DFT results

According to DFT (r2SCAN), the (11-20) PbRuTeO6 surface [P312, No. 149] (5.3 Å thick film) has an ionization energy of 5.95 eV. According to hybrid DFT (HSE06), the (100) Cu2SiTe3 surface [Imm2, No. 44] (4.2 Å thick film) has an ionization energy of 5.22 eV. At the HSEsol level, the (110) chalcopyrite In0.5Ga0.5As surface (12.5 Å thick film) shows a theoretical smallest direct gap of 1.361 eV. Experiment gives bulk In0.5Ga0.5As (alloy, F-43m) a band gap of 0.75 eV. According to DFT-PBEsol, V3W3Mo [P-1] has a bulk modulus of 263 GPa. According to DFT (r2SCAN), a ruthenium-on-iridium substitution (Ru_Ir) in CaIr2Ge2 [I4/mmm, No. 139] (sublattice concentration 1/10) has a lattice constant a of 4.170 Å, a lattice constant c of 10.32 Å, a mean distance from the doped site to its 4 nearest neighbours of 2.417 Å and a change in volume per atom of 0.096 %. At the DFT-PBEsol level, S substituting for Br in Fr2LuAgBr6 [I4/mmm] (1 in 18) shows a substitution energy of 2.44 eV. According to DFT (r2SCAN), the (100) TaPd8 surface [I4/mmm, No. 139] (12.4 Å thick film) has a density of states within about 0.2 eV of the Fermi level of 0.791 states/eV per atom. At the DFT-PBEsol level, the (110) CsYHgSe3 surface [Cmcm, No. 63] (4.1 Å thick film) shows a theoretical band gap of 1.82 eV. Experiment gives bulk CsYHgSe3 (Cmcm) a band gap of 2.54 eV (single crystal, (001) face, single-crystal optical absorption). According to DFT (r2SCAN), the (110) ZrNb4Mn5 surface [P4/mmm, No. 123] (4.3 Å thick film) has a magnetic moment of 0.92 μB per atom. According to DFT-PBEsol, CdSiP2 [I-42d] has a volume of 20.9 Å³ per atom. At the hybrid DFT (HSE06) level, As substituting for N (next to 3 Al and 3 Y) in Y3Sc2Al2N7 [C2/m] (1 in 21) shows a theoretical widest gap near the Fermi level of 0.235 eV and a theoretical gap between filled and empty levels of 0.235 eV. At the N12 level, ordered Co2HfSi0.5Ge1.5 [Amm2, No. 38] shows a density of states within about 0.4 eV of the Fermi level of 0.637 states/eV per atom and an energy of mixing from Co2HfSi2 and Co2HfGe2 in the I4/mmm structure of 0.582 meV/atom.